Simulation summary

[HSE06 hybrid DFT] CrLu2O6 (#121), shear strain of +3% between the [110] and [001] directions: calculated minimum vertical band gap = 3.838 eV
[PBE0] tetradymite-type Bi2Te2Se (R-3m): calculated minimum vertical band gap = 1.194 eV; vs experimental value: band gap 0.26 eV (tetradymite, rhombohedral, powder, 300 K, diffuse reflectance FT-IR)
[B1WC] TlGaAl3As5 (Imm2): calculated minimum vertical band gap = 1.286 eV
[DFT (PBEsol)] ordered Ga0.5Al0.5P0.5Sb0.5 (#160): calculated minimum vertical band gap = 0.409 eV
[RS-DDH+SOC] LaBiSc2O6 (Imm2): calculated minimum vertical band gap = 4.168 eV
[HSE06 hybrid DFT] BeMgO4Zn2 (#156): calculated minimum vertical band gap = 3.601 eV
[r2SCAN meta-GGA] CdHgSe3Zn (#156): calculated minimum vertical band gap = 0.407 eV
[r²SCAN50+SOC] CdCl6CsTl (#149), +0.75% (0001) biaxial strain: calculated minimum vertical band gap = 6.499 eV
[r2SCAN meta-GGA] GaIn3N7Sc3 (#160), -0.5% (0001) biaxial strain: calculated minimum vertical band gap = 1.331 eV
[HSE06@PBE] rock-salt BrNa (#225), ε = +2% along [110], all other strain components zero: calculated minimum vertical band gap = 5.200 eV; vs experimental value: unstrained BrNa (rock-salt, Fm-3m): band gap 7.5 eV (approximate)
[HSE12] O2Zr (#137), uniaxial strain ε = +1% along [001]: calculated minimum vertical band gap = 6.341 eV; vs experimental value: O2Zr (tetragonal, P42/nmc): smallest direct gap 5.87 eV (film, nanostructure, 5 nm layers in Al2O3 nanolaminate, Al2O3 absorption subtracted, optical transmission and reflection)
[MS2] As2CuGa3Se2 (#115): calculated minimum vertical band gap = 0.210 eV
[HSEsol] Bi2Cs2O5 (#1), uniaxial strain ε = -0.75% along [100]: calculated minimum vertical band gap = 2.401 eV
[vdW-DF] InHfF5 (Imm2): calculated minimum vertical band gap = 4.165 eV
[TASK] AlBP2 (#115): calculated minimum vertical band gap = 1.363 eV
[HSE06 hybrid DFT] FrS2Y (#194): calculated minimum vertical band gap = 3.466 eV
[HSE06 hybrid DFT] Li2HgSiSe4 (I-42m): calculated minimum vertical band gap = 2.300 eV
[HSE06 hybrid DFT] Ba2PbS3 (P-3m1): calculated minimum vertical band gap = 2.789 eV
[HSEsol+SOC] BeHgMgS3 (#44), -4.5% (001) biaxial strain, out-of-plane dimension fixed: calculated minimum vertical band gap = 2.772 eV, elastic strain energy = 42.48 meV/atom, avg. in-plane stress (+ = tension) = -8.299 GPa
[HSE12s] ordered Mg0.5Cd0.5S0.25Se0.5Te0.25 (#38): calculated minimum vertical band gap = 2.034 eV
[HSE06+D3(BJ)] S6Sn2Zr (#148), at the lattice parameters of ZrSn2Se6: calculated minimum vertical band gap = 1.607 eV
[HSE06 hybrid DFT] MgMoN2 (P63/mmc), +2% uniaxial strain along [0001], other dimensions held: calculated minimum vertical band gap = 2.466 eV
[rev-vdW-DF2] Te2O3F2 (P-1), +1% biaxial strain in the (001) plane: calculated minimum vertical band gap = 3.550 eV
[GW (G0W0@r²SCAN)] AsCdGaS (#160): calculated minimum vertical band gap = 1.558 eV
[HSE06 hybrid DFT] ordered InGa0.5Al0.5O3 (#187), +2.4% (0001) biaxial strain, out-of-plane dimension fixed: calculated minimum vertical band gap = 3.435 eV
[HSE06 hybrid DFT] HgSe2Sn (#186): calculated minimum vertical band gap = 0.666 eV, orientationally averaged effective hole mass (harmonic average) = 0.435 m0
[DFT (PBEsol)] ordered Cd0.8Hg0.2S0.8Te0.2 (#44), +2% (001) biaxial strain: calculated minimum vertical band gap = 0.299 eV
[HSE06 hybrid DFT] ScIn3GaN5 (R3m), -0.75% biaxial strain in the (0001) plane: calculated minimum vertical band gap = 1.464 eV, elastic strain energy = 1.577 meV/atom, avg. in-plane stress (+ = tension) = -2.356 GPa
[revM06] Sr3SSe2 (Immm): calculated minimum vertical band gap = 5.104 eV
[r2SCAN meta-GGA] InGaAl2N4 (Amm2): calculated minimum vertical band gap = 2.131 eV
[optB88-vdW] PtS6SnTi (#156) (remark: doubtful: the cells may differ in a second way, such as a distortion that only some of them made, so their differences needn't come from the stated change): calculated minimum vertical band gap = 0.321 eV
[AM05] CdN2Zr (#166): calculated minimum vertical band gap = 2.244 eV